First-principles data

Compound & Symmetry & System & Theory & Remark & Result & measured \\
\hline
ordered TaVSi$_{2}$Sb$_{0.5}$P$_{1.5}$ & I4mm & - & LAK & doubtful: it includes the strain energy of another functional's geometry & ΔE$_{mix}$ vs. P4mm TaVSi$_{2}$Sb$_{2}$ and P4mm TaVSi$_{2}$P$_{2}$ 91.50 meV/atom & - \\
Ta$_{4}$Pt$_{3}$ & P6/mmm & - & vdW-DF-C09 & - & formation energy from the elements -0.48 eV/atom & - \\
BaZnSi$_{3}$ & I4mm & - & GGA-PBEsol & - & lowest zone-center optical phonon frequency (negative if imaginary) 114.7 cm⁻¹; basal-plane resistivity due to electron-phonon scattering at room temperature 11.64 uOhm cm; ρ$_{c}$ (phonon-limited, 300 K) 85.97 uOhm cm; EPC constant λ 0.502; average distance an electron travels between collisions at room temperature 8.733 nm & - \\
Ca4TiSiO8 & Cmmm & - & LDA & doubtful: it includes the strain energy of another functional's geometry & formation energy from the elements -3.39 eV/atom & - \\
TaNi$_{2}$Sn & Fm-3m & - & LDA & - & bulk modulus B 215 GPa & - \\
Al$_{3}$Sb$_{2}$As & Cm & - & r²SCAN & - & calculated minimum direct band gap 0.998 eV & - \\
TiV$_{2}$C & Cmcm & - & HSE06 & - & calculated energy band gap 0.00 eV & - \\
Ti$_{3}$Ni$_{2}$Zn$_{3}$ & P-62m & - & MACE-MPA-0 (machine-learned potential) & without LO-TO splitting & ω$_{max}$(Γ) 229 cm⁻¹ & - \\
CaAuO2 & C2/m & - & GGA-PBEsol & - & speed of sound (shear waves, polycrystal) 2.212 km/s; Debye temperature from elastic constants 308.1 K & - \\
ilmenite NiTiO3 & R-3 & - & SCAN+rVV10 & not the ground state & largest local spin magnetic moment μ$_{spin}$ 1.666 μ_B & ordered moment = 2.25 μB (for Ni) \\
ZrNi2P2 & P-3m1 & - & WC & - & calculated energy band gap 0.00 eV & - \\
CaSiAs$_{2}$ & I-42d & - & GGA-PBEsol & - & formation energy from the elements -0.56 eV/atom & - \\
ordered In$_{0.25}$Ga$_{0.75}$P$_{0.25}$Sb$_{0.75}$ & P3m1 & - & PET-OMat-S (machine-learned potential) & - & lowest zone-center optical phonon frequency (negative if imaginary) 26.16 cm⁻¹ & - \\
CaAg$_{2}$In & Fm-3m & - & PET-OMAD-S (machine-learned potential) & - & formation energy from the elements -0.32 eV/atom & - \\
MgAg2GeSe4 & I-4 & - & r²SCAN+D3(BJ)-ATM & - & mean atomic volume 25.5 Å³/atom & - \\
Cs$_{2}$Sb$_{2}$OTe$_{3}$ & P1 & - & r²SCAN & - & hole effective mass (harmonic mean over directions) 0.904 m₀ & - \\
Fe$_{2}$Ni$_{2}$Ga & R-3m & - & SevenNet-0 (machine-learned potential) & - & formation energy from the elements -0.19 eV/atom & - \\
Ga$_{3}$BP$_{3}$Sb & Amm2 & in the Al$_{3}$BP$_{3}$Sb lattice & GGA-PBEsol & doubtful & static relative permittivity 13.7 & - \\
Sn$_{4}$PbSe$_{5}$ & I4/m & - & GGA-PBEsol & - & lowest zone-center optical phonon frequency (negative if imaginary) 15.85 cm⁻¹ & - \\
Si4GeC3 & P-43m & -0.8% biaxial strain in the (001) plane & HSE06 & - & D(E) averaged from about 0.2 eV below to about 0.2 eV above E$_{F}$ 0.061 states/eV per atom; strain-induced change in total energy 1.717 meV/atom; average in-plane normal stress (+ tensile, − compressive) -2.735 GPa & - \\
NaKSe & P4/nmm & - & PET-OMat-S (machine-learned potential) & - & mean atomic volume 32.0 Å³/atom & NaKSe (Pnma): volume = 28.00 Å³/atom (diffraction) \\
ordered Cs$_{2}$Te$_{0.5}$Se$_{0.5}$ & P4/mmm & - & PBEsol+D3(BJ)-ATM & without LO-TO splitting & ω$_{max}$(Γ) 101 cm⁻¹ & - \\
RbLiZrF$_{6}$ & P312 & - & PET-MAD-S 1.6 (machine-learned potential) & - & Voigt–Reuss–Hill shear modulus 13.04 GPa; Young's modulus E in the Hill approximation 33.90 GPa; C$_{11}$ 50.66 GPa; C$_{12}$ 22.66 GPa; C$_{13}$ 17.18 GPa; C$_{33}$ 41.67 GPa & - \\
HfNb2TiC4 & P2/m & - & LDA & - & formation energy from the elements -0.82 eV/atom & - \\
PtAg$_{3}$ & Pm-3m & (111) in-plane biaxial strain of +2%, no out-of-plane cell relaxation & EAM (force field) & - & strain-induced change in total energy 11.40 meV/atom; average in-plane normal stress (+ tensile, − compressive) 5.258 GPa & - \\
HfTe & P-6m2 & P = 4 GPa & HSE06 & - & D(E) averaged from about 0.2 eV below to about 0.2 eV above E$_{F}$ 0.081 states/eV per atom & - \\
B$_{6}$N$_{5}$Sb & Pmm2 & - & MS0 & - & calculated energy band gap 0.00 eV & - \\
Cs2ZnGeCl6 & Fm-3m & - & HSE06 & - & calculated energy band gap 2.78 eV & - \\
Sc$_{2}$AlF$_{9}$ & P-3m1 & -1.6% equibiaxial strain in (0001) & r²SCAN & without LO-TO splitting & ω$_{max}$(Γ) 716 cm⁻¹ & - \\
ordered Rb$_{0.5}$Li$_{0.5}$HCl$_{2}$ & I422 & - & PBEsol+D3(BJ) & - & mean atomic volume 20.3 Å³/atom & - \\
Ag4HF3 & Pm-3m & - & MN15-L & - & hole effective mass (harmonic mean over directions) 0.669 m₀ & - \\
Mg$_{2}$CdZn$_{3}$Te$_{6}$ & P3m1 & (0001) in-plane biaxial strain of +2.4%, no out-of-plane cell relaxation & GGA-PBEsol & - & strain-induced change in total energy 10.27 meV/atom; average in-plane normal stress (+ tensile, − compressive) 2.123 GPa & - \\